{"compound": "trigonal SnSiC2", "space_group": "P3m1, #156", "system": "(0001) biaxial strain, ε = -2.25%", "method": "DFT (LDA)", "mean atomic volume [Å3/atom]": 12.1}
{"compound": "HfV2H4", "space_group": "I41/a", "system": "-1% biaxial strain in the (100) plane", "method": "DFT-PBE", "mean atomic volume [Å3/atom]": 8.1}
{"compound": "tetragonal TaVSe5", "space_group": "I4mm, #107", "system": "pressurized to 0.5 GPa", "method": "PET-MAD-S 1.6 (machine-learned potential)", "mean atomic volume [Å3/atom]": 36.4}
{"compound": "V2Se8I", "space_group": "I422", "system": "-0.75% uniaxial strain along [110]", "method": "PET-MAD-S 1.6 (machine-learned potential)", "mean atomic volume [Å3/atom]": 26.8}
{"compound": "WPdSi", "space_group": "Cm", "method": "DFT (LDA)", "mean atomic volume [Å3/atom]": 14.0}
{"compound": "orthorhombic TiVW2N2", "space_group": "C222, #21", "method": "PET-OMat-S (machine-learned potential)", "mean atomic volume [Å3/atom]": 11.9}
{"compound": "orthorhombic TiGeSi2O8", "space_group": "Immm, #71", "system": "(100) biaxial strain, ε = +1%", "method": "DFT-PBEsol", "mean atomic volume [Å3/atom]": 9.0}
{"compound": "orthorhombic Sc2ZrGeO7", "space_group": "Cmc2_1, #36", "method": "DFT-PBE", "mean atomic volume [Å3/atom]": 12.2}
{"compound": "monoclinic InGa4Sb5", "space_group": "Cm, #8", "method": "DFT (LDA)", "mean atomic volume [Å3/atom]": 29.2}
{"compound": "rhombohedral VGe2Sb", "space_group": "R3m, #160", "method": "DFT-PBEsol", "mean atomic volume [Å3/atom]": 19.1}
{"compound": "Nb", "space_group": "Im-3m", "observed": "volume 18.56 Å³/atom (diffraction)", "method": "DFT (LDA)", "mean atomic volume [Å3/atom]": 17.0}
{"compound": "SiGe", "space_group": "P-3m1", "method": "PET-MAD-S 1.6 (machine-learned potential)", "mean atomic volume [Å3/atom]": 21.4}
{"compound": "HfZrTi2Ge4Si4", "space_group": "C222", "system": "-0.75% uniaxial strain along [010]", "method": "CHGNet 0.3.0 (machine-learned potential)", "mean atomic volume [Å3/atom]": 16.5}
{"compound": "monoclinic Hf2SnPtS8", "space_group": "P2/m, #10", "method": "PET-OMAD-S+D3(BJ) (machine-learned potential)", "mean atomic volume [Å3/atom]": 19.6}
{"compound": "cubic SrSnO3", "space_group": "Pm-3m", "system": "-2% uniaxial strain along [111]", "observed": "unstrained SrSnO3 (Pnma): volume 13.07 Å³/atom (diffraction)", "method": "PET-OMat-S+D3(BJ) (machine-learned potential)", "mean atomic volume [Å3/atom]": 13.5}
{"compound": "Hf2TaNbC4", "space_group": "P4/mmm", "method": "PET-OMAD-S (machine-learned potential)", "mean atomic volume [Å3/atom]": 11.5}